r2SCAN meta-GGA run on Zn4Al (C2/m) finished: cell volume per atom = 15 Å3/atom
DFT-LDA run on CdAg (I41/amd) finished: cell volume per atom = 17 Å3/atom; vs lab value: CdAg (Pm-3m): volume 18.46 Å³/atom (diffraction)
r2SCAN meta-GGA run on triclinic Ag4Al4S5O3 (P1, no. 1) finished: cell volume per atom = 18 Å3/atom
PET-OMat-S+D3(BJ) (machine-learned potential) run on In2Ga3N5 (I-4m2) finished: cell volume per atom = 13 Å3/atom
PET-OMat-S (machine-learned potential) run on rhombohedral rubidium bismuth sulfide RbBiS2 (R3m, no. 160) finished: cell volume per atom = 30 Å3/atom
HSE06 hybrid DFT run on trigonal Ti-Zn compound TiZn2 (P-3m1, no. 164) finished: cell volume per atom = 15 Å3/atom; vs lab value: TiZn2 (P63/mmc): volume 15.19 Å³/atom (diffraction)
HSE06 hybrid DFT run on monoclinic Rh-Al compound RhAl3 (C2/c, no. 15) finished: cell volume per atom = 15 Å3/atom
optB88-vdW run on orthorhombic Pd-Sn compound PdSn2 (Pnnm, no. 58) finished: cell volume per atom = 23 Å3/atom; vs lab value: PdSn2 (I41/acd): volume 21.37 Å³/atom (diffraction)
r2SCAN meta-GGA run on tetragonal beryllium mercury sulfide BeHg3S4 (I-42m, no. 121) finished: cell volume per atom = 22 Å3/atom
optB88-vdW run on orthorhombic yttrium zinc silicide Y2ZnSi2 (Immm, no. 71) finished: cell volume per atom = 20 Å3/atom
r2SCAN meta-GGA run on Mg3AlGaSe6 (R3m) finished: cell volume per atom = 25 Å3/atom
HSE06 hybrid DFT run on cubic Ti6Ga2BC (Fm-3m, no. 225) finished: cell volume per atom = 15 Å3/atom
MACE-MPA-0 (machine-learned potential) run on Sc2FeRuIn2 (Amm2), +2.4% uniaxial strain along [100] finished: cell volume per atom = 18 Å3/atom
PET-OMat-S (machine-learned potential) run on rhombohedral In3Al2NSb4 (R3m, no. 160) finished: cell volume per atom = 30 Å3/atom
HSE06 hybrid DFT run on tetragonal lanthanum tin oxide LaSnO (P4/nmm, no. 129) finished: cell volume per atom = 23 Å3/atom
GFN1-xTB (tight binding) run on tetragonal gallium aluminum arsenide Ga2AlAs3 (I-4m2, no. 119), -1% equibiaxial strain in (001) finished: cell volume per atom = 23 Å3/atom
r2SCAN meta-GGA run on tetragonal Zr-Nb-Re compound ZrNbRe2 (P4/mmm, no. 123) finished: cell volume per atom = 17 Å3/atom
r2SCAN meta-GGA run on rhombohedral ordered Ga0.5Al0.5P (R3m, no. 160), at a pressure of 1.5 GPa finished: cell volume per atom = 20 Å3/atom
MACE-MPA-0 (machine-learned potential) run on NbO2 (Pa-3) finished: cell volume per atom = 11 Å3/atom; vs lab value: NbO2 (I41/a): volume 11.59 Å³/atom (diffraction)
B3LYP run on CdSbP (C2), +1% uniaxial strain along [100] finished: cell volume per atom = 29 Å3/atom
DFT (PBEsol) run on tetragonal zirconium arsenide Zr2As (I4/mmm, no. 139) finished: cell volume per atom = 19 Å3/atom
HSE06 hybrid DFT run on monoclinic Co2SbAsS2 (P2_1, no. 4) finished: cell volume per atom = 15 Å3/atom
DFT-LDA run on cubic magnesium gallium nitride Mg6Ga2N (Fm-3m, no. 225) finished: cell volume per atom = 17 Å3/atom
DFT (PBEsol) run on rhombohedral Ni-Mn compound NiMn (R-3m, no. 166) finished: cell volume per atom = 10 Å3/atom; vs lab value: NiMn (P4/mmm): volume 11.89 Å³/atom (diffraction)